At the PBE level, La₂YLuO₆ [Cm, no. 8] shows a cell volume per atom of 15 Å3/atom. According to r2SCAN, a neutral Hf-on-Ti antisite (site 1 of 2) in ordered Hf₀.₂₅Ti₀.₇₅Si₂ [C222, no. 21] (relative to the pure elements, supercell of 24 atoms) (remark: doubtful: it includes the strain energy of another functional's geometry) has an energy of formation of 0.5 eV. According to PBEsol0, a neutral Ga monovacancy (next to 4 P) in Ga₃P₂As [I4̄m2, no. 119] (30-atom host supercell) has a calculated widest gap in the density of states around E_F of 1.769 eV and a calculated highest occupied to lowest unoccupied eigenvalue gap of 0.000 eV. According to PET-OMat-S (machine-learned potential), ordered Na₀.₅Li₀.₅S [C2/m, no. 12] has a Hill-averaged shear modulus G_H of 16.35 GPa, an E_Hill of 40.50 GPa, a Poisson's ratio from the Hill-averaged bulk and shear moduli of 0.239, a longitudinal wave velocity of the polycrystalline aggregate of 4.844 km s⁻¹, a polycrystalline transverse sound velocity of 2.838 km s⁻¹ and an elastic Debye temperature θ_D of 349.6 K. At the rev-vdW-DF2 level, neutral interstitial H in AlB₃N₄ [Pm, no. 6] (relative to the pure elements, supercell of 32 atoms) shows an energy of formation of 2.9 eV. According to PBE, the (112̄0) facet of ordered CsBr₀.₅Cl₀.₅ [R3̄m, no. 166] (5.0 Å thin film) has a CBM depth below vacuum of 1.3 eV. At the PBE+D3(BJ) level, the (0001) facet of beta-Si₃N₄ (7.3 Å thin film) shows a calculated minimum direct band gap of 1.959 eV. When bulk Si3N4 (cubic spinel, Fd-3m) is measured, the band gap is 4.8 eV (powder, soft X-ray absorption and emission spectroscopy). According to PET-MAD-S 1.6 (machine-learned potential), the (112̄0) facet of HfZrTi₂N₄ [R3̄m, no. 166] (6.3 Å thin film) has a surface energy of 3.0 J/m².